Calculated properties

1. Ti₃MoSi₂Ge₂ (#25): DFT (PBE) (remark: doubtful: it includes the strain energy of another functional's geometry) formation energy -0.38 eV atom⁻¹
2. ordered Al₀.₅In₀.₅N (#123): GW (G₀W₀@PBE) theoretical minimum direct band gap 3.032 eV; vs lab value: Al0.5In0.5N (alloy, wurtzite, P63mc): optical gap 2.56 eV (film, sputtered on sapphire, degenerate n-type 10^20-10^21 cm-3, Burstein-Moss shifted)
3. α-quartz SiO₂ (#152), +2.25% biaxial strain in the (0001) plane: DFT-LDA theoretical electronic band gap 5.50 eV; vs lab value: unstrained SiO2 (quartz, P3121): band gap 9.0 eV (approximate)
4. YScN₂ (#12): PET-OMat-S (machine-learned potential) formation energy -1.82 eV atom⁻¹
5. Al₆PAs₅ (#156): revPBE+D3 m_h* (harmonic average over directions) 0.274 m0
6. AgBr (Fm-3m), on the lattice of AgCl: r2SCAN meta-GGA nearest-neighbor distance averaged over all atoms 2.771 Å, average Br-site bond length (6 nearest neighbors) 2.771 Å
7. ordered HfBr₁.₅Cl₁.₅ (#8), +2% biaxial strain in the (001) plane: PBE+D3(BJ) a-axis lattice constant 6.157 Å, b-axis lattice constant 11.14 Å, length of lattice vector c 6.305 Å, density 5.400 g/cm^3, nearest-neighbor distance averaged over all atoms 2.545 Å, smallest first-neighbour distance of chlorine 2.467 Å
8. rocksalt CdSe: DFT-LDA bulk modulus 80 GPa; vs lab value: bulk modulus 74 GPa (6-coordinate, high-pressure phase)
9. Al₂GaScN₄ (#99), -3% uniaxial strain along [100]: DFT (PBE) average volume per atom 9.5 Å3/atom
10. cubic MoNa₂O₄: DFT (PBE) average volume per atom 14.0 Å3/atom; vs lab value: volume 13.50 Å³/atom (298 K, diffraction)
11. MgSnS₂ (#187): rev-vdW-DF2 (remark: doubtful) m_h* (harmonic average over directions) 0.522 m0
12. SnNBr, two-dimensional structure: DFT (PBE) nearest-neighbor distance averaged over all atoms 2.352 Å, vertical height h between the lowest and highest atoms 5.980 Å, a-axis lattice constant 3.599 Å, b-axis lattice constant 4.183 Å, average Sn-site bond length (4 nearest neighbors) 2.187 Å